We ran DFT (PBE) on Ni5Lu in P6/mmm (+1% uniaxial deformation along [1-100]) and found that its unit cell dimension a is 4.871 Å, its unit-cell parameter c is 3.950 Å, its ρ_calc is 9.650 g/cc, its mean nearest-neighbour distance is 2.480 Å, its shortest Lu–neighbor distance in the first coordination shell is 2.795 Å and its maximum first-shell bond length around lutetium is 3.136 Å. Experimentally, unstrained Ni5Lu (P6/mmm) has a = 4.832 Å.

When Ru3Mo in P-6m2 is calculated with DFT (PBE), the unit cell dimension a is 2.744 Å, the unit-cell parameter c is 8.740 Å, the ρ_calc is 11.63 g/cc and the mean nearest-neighbour distance is 2.680 Å.

We ran DFT (PBEsol) on VTa2NbS8 in Pmmm and found that its unit cell dimension a is 3.284 Å, its lattice constant b is 8.339 Å, its unit-cell parameter c is 8.397 Å, its ρ_calc is 5.503 g/cc, its mean nearest-neighbour distance is 2.381 Å and its shortest S–neighbor distance in the first coordination shell is 2.334 Å.

When ZrNbSi2O8 in I-4m2 ((110) biaxial strain, ε = +3%) is calculated with DFT (PBEsol), the unit cell dimension a is 6.568 Å, the unit-cell parameter c is 6.102 Å, the ρ_calc is 4.658 g/cc, the mean nearest-neighbour distance is 1.725 Å, the shortest Zr–neighbor distance in the first coordination shell is 2.132 Å and the maximum first-shell bond length around zirconium is 2.287 Å.

We ran DFT (PBEsol) on CrMo2N3 in Cmc2_1 ((001) biaxial strain, ε = +1.2%) and found that its unit cell dimension a is 2.818 Å, its lattice constant b is 14.69 Å, its unit-cell parameter c is 5.418 Å, its ρ_calc is 8.467 g/cc, its mean nearest-neighbour distance is 2.087 Å and its shortest Mo–neighbor distance in the first coordination shell is 2.110 Å.

We ran DFT (PBEsol) on Nb2CaBaO6 in P4/mmm ((001) biaxial strain, ε = -2%) and found that its unit cell dimension a is 3.952 Å, its unit-cell parameter c is 8.158 Å, its ρ_calc is 5.986 g/cc, its mean nearest-neighbour distance is 2.151 Å, its shortest Nb–neighbor distance in the first coordination shell is 1.976 Å and its maximum first-shell bond length around niobium is 2.091 Å.

When AlPd3Zr2Cl2 in I-4m2 (at 2 GPa) is calculated with PBE+D3(BJ), the unit cell dimension a is 3.466 Å, the unit-cell parameter c is 25.63 Å, the ρ_calc is 6.467 g/cc, the mean nearest-neighbour distance is 2.573 Å, the shortest Pd–neighbor distance in the first coordination shell is 2.451 Å and the maximum first-shell bond length around palladium is 2.734 Å.

When AgW in Pm-3m (at 2 GPa) is calculated with DFT (PBE), the unit cell dimension a is 3.203 Å, the ρ_calc is 14.73 g/cc, the mean nearest-neighbour distance is 2.774 Å, the shortest W–neighbor distance in the first coordination shell is 2.774 Å, the maximum first-shell bond length around tungsten is 2.774 Å and the volume change is -0.962 %.

When CoFe3Te4 in P-4m2 ((001) biaxial strain, ε = -1.5%) is calculated with rev-vdW-DF2, the unit cell dimension a is 3.626 Å, the unit-cell parameter c is 12.72 Å, the ρ_calc is 7.315 g/cc, the mean nearest-neighbour distance is 2.526 Å, the shortest Te–neighbor distance in the first coordination shell is 2.483 Å and the maximum first-shell bond length around tellurium is 2.575 Å.

When YLuSe2F2 in R-3m (+1.6% biaxial strain in the (0001) plane) is calculated with DFT (PBE), the unit cell dimension a is 4.102 Å, the unit-cell parameter c is 26.55 Å, the ρ_calc is 5.922 g/cc, the mean nearest-neighbour distance is 2.603 Å, the shortest F–neighbor distance in the first coordination shell is 2.385 Å and the maximum first-shell bond length around fluorine is 2.435 Å.

When TaLiF3 in P6_3/mmc is calculated with DFT (PBEsol), the unit cell dimension a is 5.470 Å, the unit-cell parameter c is 6.603 Å, the ρ_calc is 4.753 g/cc, the mean nearest-neighbour distance is 1.874 Å, the shortest Li–neighbor distance in the first coordination shell is 1.810 Å and the maximum first-shell bond length around lithium is 1.810 Å.

When MnMgGe in P4/nmm (-0.75% uniaxial deformation along [001]) is calculated with DFT (PBE), the unit cell dimension a is 3.890 Å, the unit-cell parameter c is 6.463 Å, the ρ_calc is 5.158 g/cc, the mean nearest-neighbour distance is 2.583 Å, the shortest Mn–neighbor distance in the first coordination shell is 2.486 Å and the maximum first-shell bond length around manganese is 2.890 Å. Experimentally, unstrained MnMgGe (P4/nmm) has a = 3.963, c = 6.55 Å (diffraction).

When IrNiSi2 in Pmn21 is calculated with DFT (PBE), the unit cell dimension a is 3.475 Å, the lattice constant b is 5.265 Å, the unit-cell parameter c is 5.919 Å, the ρ_calc is 9.418 g/cc and the mean nearest-neighbour distance is 2.369 Å.

When InCu3Sr2O7 in Pmmm (at 4 GPa) is calculated with DFT (PBE), the unit cell dimension a is 3.632 Å, the lattice constant b is 3.862 Å, the unit-cell parameter c is 11.37 Å, the ρ_calc is 6.169 g/cc, the mean nearest-neighbour distance is 2.037 Å and the shortest In–neighbor distance in the first coordination shell is 2.311 Å.

We ran PBE+U on CrCs3Ge2O7 in C2/c and found that its unit cell dimension a is 9.569 Å, its lattice constant b is 18.71 Å, its unit-cell parameter c is 7.691 Å and its β (conventional cell) is 126.2 °.

We ran DFT (PBEsol) on CoNi3 in P4/mmm and found that its unit cell dimension a is 2.883 Å, its unit-cell parameter c is 5.063 Å, its ρ_calc is 9.272 g/cc and its mean nearest-neighbour distance is 2.399 Å.

When CuAu-ordered GaInSb2 is calculated with DFT (PBEsol), the unit cell dimension a is 4.464 Å, the unit-cell parameter c is 6.335 Å, the ρ_calc is 5.631 g/cc and the mean nearest-neighbour distance is 2.707 Å.

When GaInPAs in R3m is calculated with r2SCAN meta-GGA, the unit cell dimension a is 4.092 Å, the unit-cell parameter c is 20.06 Å, the ρ_calc is 4.973 g/cc and the mean nearest-neighbour distance is 2.433 Å.

We ran DFT (PBE) on TiCrNi2B2 in P-62m and found that its unit cell dimension a is 8.194 Å and its unit-cell parameter c is 3.052 Å.

We ran DFT (PBE) on InScN2 in P4/mmm and found that its unit cell dimension a is 3.255 Å, its unit-cell parameter c is 4.660 Å, its ρ_calc is 6.317 g/cc and its mean nearest-neighbour distance is 2.302 Å.

We ran DFT-LDA on NiPdSi2 in Pmn2_1 (+3% uniaxial deformation along [001]) and found that its unit cell dimension a is 3.303 Å, its lattice constant b is 5.344 Å, its unit-cell parameter c is 5.957 Å, its ρ_calc is 6.989 g/cc, its mean nearest-neighbour distance is 2.328 Å and its shortest Si–neighbor distance in the first coordination shell is 2.324 Å.

When Hf2GaAl in Cmmm (-1% biaxial strain in the (010) plane) is calculated with DFT (PBE), the unit cell dimension a is 5.949 Å, the lattice constant b is 8.308 Å, the unit-cell parameter c is 2.983 Å, the ρ_calc is 10.22 g/cc, the mean nearest-neighbour distance is 2.958 Å and the shortest Ga–neighbor distance in the first coordination shell is 2.958 Å.

We ran DFT (PBE) on Re2YSiC in Cmcm ((001) biaxial strain, ε = +2%) and found that its unit cell dimension a is 4.032 Å, its lattice constant b is 11.14 Å, its unit-cell parameter c is 7.131 Å, its ρ_calc is 10.40 g/cc, its mean nearest-neighbour distance is 2.221 Å and its shortest Si–neighbor distance in the first coordination shell is 2.478 Å.

We ran r2SCAN meta-GGA on Fe2BiLaO6 in R3 ((0001) biaxial strain, ε = -0.8%) and found that its unit cell dimension a is 5.560 Å, its unit-cell parameter c is 13.79 Å, its ρ_calc is 7.497 g/cc, its mean nearest-neighbour distance is 2.042 Å, its shortest Bi–neighbor distance in the first coordination shell is 2.333 Å and its maximum first-shell bond length around bismuth is 2.413 Å.

When FeMg3Te4 in P-4m2 is calculated with DFT-LDA, the unit cell dimension a is 4.415 Å, the unit-cell parameter c is 12.40 Å, the ρ_calc is 4.389 g/cc, the mean nearest-neighbour distance is 2.670 Å, the shortest Te–neighbor distance in the first coordination shell is 2.535 Å and the maximum first-shell bond length around tellurium is 2.771 Å.

We ran DFT (PBEsol) on tantala in Cmmm (+2.4% uniaxial deformation along [010]) and found that its unit cell dimension a is 3.797 Å, its lattice constant b is 13.32 Å, its unit-cell parameter c is 3.868 Å, its ρ_calc is 7.500 g/cc, its mean nearest-neighbour distance is 1.943 Å and its shortest O–neighbor distance in the first coordination shell is 1.922 Å. Experimentally, unstrained Ta2O5 (phase not stated) has a density of 8.2 g/cm³ (printed as specific gravity).

We ran DFT (PBEsol) on orthorhombic NiTiSi in Pnma ((001) biaxial strain, ε = -1%) and found that its unit cell dimension a is 6.030 Å, its lattice constant b is 3.590 Å, its unit-cell parameter c is 7.000 Å, its ρ_calc is 5.902 g/cc, its mean nearest-neighbour distance is 2.364 Å and its shortest Ni–neighbor distance in the first coordination shell is 2.276 Å. In the lab, NiTiSi (Pnma) shows a = 6.148, b = 3.67, c = 7.017 Å (diffraction, on the paper's own axes).

When CrKH3 in Pm-3m is calculated with DFT (PBEsol), the unit cell dimension a is 3.845 Å, the ρ_calc is 2.748 g/cc and the mean nearest-neighbour distance is 2.082 Å.

We ran r2SCAN meta-GGA on Ir6Ta5Ti in P2/m (at 12 GPa) and found that its unit cell dimension a is 5.492 Å, its lattice constant b is 4.066 Å, its unit-cell parameter c is 8.425 Å, its ρ_calc is 19.18 g/cc, its mean nearest-neighbour distance is 2.656 Å and its average Ir-site bond length (first coordination sphere) is 2.841 Å.

We ran DFT (PBEsol) on SnVS4 in Cmmm and found that its unit cell dimension a is 8.042 Å, its lattice constant b is 8.058 Å, its unit-cell parameter c is 3.733 Å, its ρ_calc is 4.089 g/cc, its mean nearest-neighbour distance is 2.373 Å and its shortest Sn–neighbor distance in the first coordination shell is 2.519 Å.

We ran DFT (PBEsol) on CeLaCo2Si2 in P4mm and found that its unit cell dimension a is 3.983 Å, its unit-cell parameter c is 6.910 Å, its ρ_calc is 6.863 g/cc, its mean nearest-neighbour distance is 2.522 Å, its shortest Co–neighbor distance in the first coordination shell is 2.296 Å and its maximum first-shell bond length around cobalt is 2.323 Å.

We ran DFT (PBEsol) on AlInS3 in R3c ((0001) biaxial strain, ε = +1%) and found that its unit cell dimension a is 6.365 Å, its unit-cell parameter c is 16.68 Å, its ρ_calc is 4.052 g/cc, its mean nearest-neighbour distance is 2.435 Å, its shortest S–neighbor distance in the first coordination shell is 2.409 Å and its maximum first-shell bond length around sulfur is 2.691 Å.